## CdGdNiGe2 in F222
PBEsol+U results
net magnetization: 1.42 Bohr magnetons per atom

## CoRuAu$_{2}$ in I$\bar{4}$m2
LDA (VWN) results
net magnetization: 0.80 Bohr magnetons per atom

## 1T-Li$_{2}$NiO$_{2}$
BLYP results
net magnetization: 0.40 Bohr magnetons per atom

## TiFe2Ga in Fm-3m
r2SCAN results
net magnetization: 0.23 Bohr magnetons per atom

## Ca$_{2}$Rh$_{3}$ in Immm
optB88-vdW results
net magnetization: 0.21 Bohr magnetons per atom

## WVSe$_{2}$Te$_{2}$ in P3m1
r²SCAN+rVV10 results
net magnetization: 0.16 Bohr magnetons per atom

## 1T-VSe$_{2}$ in P$\bar{3}$m1, +1.6% (0001) biaxial strain, out-of-plane dimension fixed
rVV10 results
net magnetization: 0.31 Bohr magnetons per atom

## SrCoS$_{2}$O$_{8}$ in C2/m, cell parameters taken from BaCoS$_{2}$O$_{8}$
PBEsol+SOC results
net magnetization: 0.25 Bohr magnetons per atom

## TiFeCoSi in F$\bar{4}$3m, +1.5% (001) biaxial strain, out-of-plane dimension fixed
PBEsol results
net magnetization: 0.25 Bohr magnetons per atom
measured: unstrained TiFeCoSi (F-43m): saturation moment per atom 0.3108 μB (magnetometry)

## FeRhCoSi in F-43m, -2% uniaxial strain along [001]
r²SCAN+SOC results
net magnetization: 1.39 Bohr magnetons per atom

## SrCrF$_{6}$ in P312
HISS results
net magnetization: 0.25 Bohr magnetons per atom

## Ni$_{5}$Au in P4/mmm
PBEsol results
net magnetization: 0.48 Bohr magnetons per atom